Calculated properties

| formula | space group | case | theory | remark | result | experiment |
|---|---|---|---|---|---|---|
| rock-salt PbSe | Fm-3m, #225 | - | r2SCAN+D3 | - | volume 28.9 Å³ per atom | volume = 28.71 Å³/atom (diffraction) |
| beta-AgI | P63mc, #186 | - | PBE0 | - | bulk modulus 26 GPa | bulk modulus = 24 GPa (β) |
| rutile GeO2 | - | - | r2SCAN+D4 | - | formation energy -1.88 eV per atom | formation enthalpy = -580.2 kJ/mol, or -2.0045 eV/atom (crII, 298.15 K) |
| BaGa4Se7 (barium gallium selenide) | Pc, #7 | geometry: r2SCAN-rVV10 | r2SCANh | - | calculated band gap 2.70 eV | band gap = 2.64 eV |
| anatase (TiO2) | - | - | r2SCAN0 | the highest of several in any direction | LO phonon at Γ 912 cm⁻¹ | - |
| MoI2 (molybdenum iodide) | Cmce, #64 | - | revPBE | it relaxed far from the starting structure | net magnetic moment 0.00 μB per atom | - |
| half-Heusler HfCoSb | F-43m, #216 | - | optB86b-vdW | - | elastic constant C33 287 GPa; elastic constant C44 74.9 GPa; elastic constant C66 74.9 GPa | - |
| FeSi-type PdGa | - | - | vdW-DF-cx | - | volume 14.7 Å³ per atom | volume = 14.68 Å³/atom (295 K, diffraction) |